Computed values

DFT-r2SCAN gives Rb2PtI6 (Fm-3m) an average electron effective mass of 0.36 m_e.
PET-OMAD-S (machine-learned potential) predicts that Ta5NbN6 (P-6) (+1.2% [11-20] uniaxial strain) has an E_strain of 1.825 meV atom⁻¹ and a uniaxial stress (tension positive) of 4.519 GPa.
HSE06@PBE gives Zn4S3Se (P3m1) (+2% uniaxial strain along [0001]) a calculated minimum direct band gap of 2.764 eV.
PW91 gives HfSi2O6 (C222) (+2% [010] uniaxial strain) a calculated energy band gap of 4.94 eV.
DFT-PBE gives Cs2LiLaCl6 (P4/mmm) (P4/mmm atomic arrangement with 33% mixed pairs) a mean atomic volume of 34.6 Å^3/atom.
rigid-ion Morse (force field) predicts that CaSnO3 (Pm-3m) (in the CaTiO3 lattice) (remark: without LO-TO splitting) has an ω_max(Γ) of 980 cm-1.
GFN1-xTB (tight binding) predicts that SiGe (Pmm2) (under biaxial strain of +0.8% in the (001) plane) has a calculated energy band gap of 0.26 eV. When Si0.5Ge0.5 (alloy, amorphous) is measured, the optical gap is 1.43 eV (film, hydrogenated a-Si,Ge:H, about 50 at.% Ge, magnetron sputtered, Tauc plot).
DFT (LDA) gives BaPd2CSe (P4mm) (-1% biaxial strain in the (100) plane) a calculated energy band gap of 0.00 eV.
PET-OMAD-S (machine-learned potential) predicts that InGaO3 (R3c) has a stiffness matrix element C44 of 64.61 GPa.
DFT-PBE predicts that PtNi3Si4 (Pm) (under biaxial strain of +2.4% in the (010) plane) has an electronic density of states near the Fermi level (within about 0.2 eV) of 0.316 states/eV per atom and a mean in-plane stress σ_∥ (positive = tensile) of 4.162 GPa.
DFT-PBE predicts that Ge3Si3N8 (Pm) (+3% [100] uniaxial strain) has a uniaxial stress (tension positive) of 7.412 GPa.
DFT-PBEsol predicts that AlGa5P6 (Cm) has a mean Al-site bond distance (CN = 4) of 2.362 Å.
PBE+D3(BJ) predicts that ReSTe (P-6m2) has a mean atomic volume of 19.9 Å^3/atom. In the lab, ReSTe (F-43m) shows a volume of 21.11 Å³/atom (296 K, diffraction).
DFT-PBEsol predicts that AlGaNAs (P3m1) has an electronic density of states near the Fermi level (within about 0.2 eV) of 0.130 states/eV per atom.
DFT-PBEsol predicts that TaRuCoAl (P4mm) (under biaxial strain of -0.75% in the (001) plane) has an electronic density of states near the Fermi level (within about 0.2 eV) of 0.605 states/eV per atom, an average band velocity magnitude at E_F of 3.216 10⁵ m/s, an E_strain of 2.111 meV atom⁻¹ and a mean in-plane stress σ_∥ (positive = tensile) of -3.164 GPa.
PBE+D3(BJ) gives CdI2-type PtSe2 (under biaxial strain of +1.5% in the (0001) plane) an electronic density of states near the Fermi level (within about 0.2 eV) of 0.246 states/eV per atom, an E_strain of 5.286 meV atom⁻¹ and a mean in-plane stress σ_∥ (positive = tensile) of 2.842 GPa.
DFT-PBE predicts that AuZn2Ga2 (Ccc2) (-0.5% biaxial strain in the (010) plane) has a unit-cell edge length a of 5.127 Å, a cell parameter along the b axis of 12.15 Å, a lattice parameter c of 5.795 Å, a mass density of 8.594 g/cc, a mean nearest-neighbour (NN) spacing of 2.647 Å and a minimum distance from Zn to its nearest neighbors of 2.627 Å.
DFT-PBEsol gives Cu2AuIn (F-43m) a lowest zone-centre optic mode frequency (negative when imaginary) of 103.1 cm-1.
DFT-PBE gives BaCaHf2O6 (P4/mmm) a calculated energy band gap of 3.61 eV.
PW91 gives NiFe (P4mm) an electronic density of states near the Fermi level (within about 0.2 eV) of 0.748 states/eV per atom, a spin polarization near the Fermi level of -43.20 % and a largest atomic spin magnetic moment of 2.658 μB. Experiment gives NiFe (alloy, Fm-3m) an ordered moment of 2.6 μB (for Fe, neutron diffuse scattering).
DFT-PBE predicts that TiSiO4 (Pmma) has a maximum first-shell Si–neighbour separation r_max of 1.633 Å.
revPBE gives HfZrN2 (P4/mmm) (on the lattice of HfTiN2) an electronic density of states near the Fermi level (within about 0.2 eV) of 0.284 states/eV per atom and an average band velocity magnitude at E_F of 10.77 10⁵ m/s.
BLYP gives LuGa3 (Pm-3m) (+3% [111] uniaxial strain) (remark: without LO-TO splitting) an ω_max(Γ) of 148 cm-1.
DFT-PBEsol predicts that La2FeAlO6 (Fm-3m) (remark: doubtful: the run may have ended in a false, metastable or unconverged electronic or spin state) has a unit-cell edge length a of 7.676 Å, a mass density of 6.707 g/cc, a mean nearest-neighbour (NN) spacing of 2.049 Å, a minimum distance from La to its nearest neighbors of 2.714 Å and a maximum first-shell La–neighbour separation r_max of 2.714 Å.